First-principles data

compound & space group & case & method & average volume per atom [Å3/atom] & experiment \\
\hline
tetragonal Sc$_5$In$_2$N$_7$ & I4/mmm & -1.5% biaxial strain parallel to (001) & PET-OMat-S (machine-learned potential) & 11.8 & - \\
cubic niobium nitride (NbN) & Fm$\bar{3}$m & - & LDA & 10.2 & volume = 10.47 Å³/atom (diffraction) \\